Simulation summary

Task: estimate the vdW-DF3-opt2 result for rhombohedral MgBeC (space group R3m).
Answer: calculated band gap 0.2 eV

Task: estimate the r2SCAN+rVV10 result for trigonal Mg₅Pd₅Sb (space group P3m1).
Answer: calculated band gap 0.0 eV

Q: What does r²SCAN give for monoclinic SnOF₂ (space group C2/c)?
A: The calculated band gap is 2.5 eV.

Task: estimate the HSE06 result for hexagonal ScAlO₃ (space group P6₃/mmc).
Answer: calculated band gap 6.0 eV

Q: What does r²SCAN give for WRe2C (space group P63/mmc)?
A: The calculated band gap is 0.0 eV.

Q: What does HSE06 give for TlPF6 (space group Pa-3)?
A: The calculated band gap is 7.5 eV.

Experimentally, TaSbO4 (Pna21) has a band gap of 3.7 eV (powder, diffuse reflectance).
Q: What does r2SCANh give for monoclinic TaSbO₄ (space group C2/c)?
A: The calculated band gap is 3.6 eV.

Experiment gives BAs (F-43m) a band gap of 1.83 eV (zincblende, single crystal, UV-Vis transmission).
Q: What does an optimally tuned hybrid with spin-orbit coupling give for cubic BAs?
A: The calculated band gap is 1.9 eV.

Task: estimate the HSE06 result for Mg2Zr4Pt4Sn5 (space group R3m) (remark: without spin-orbit coupling).
Answer: calculated band gap 0.1 eV

Task: estimate the HSE06 result for monoclinic Sm₂O₂(O₂) (space group C2/m) (remark: 4f levels left out).
Answer: calculated band gap 5.4 eV

In experiments on LuVO4 (I41/amd), the band gap is 3.87 eV (luminescence excitation spectra).
Task: estimate the HSE06 result for scheelite-type LuVO₄ (space group I4₁/a).
Answer: calculated band gap 4.2 eV

Task: estimate the HSE06 result for orthorhombic Sn₃TeSe₂ (space group Pnma).
Answer: calculated band gap 0.8 eV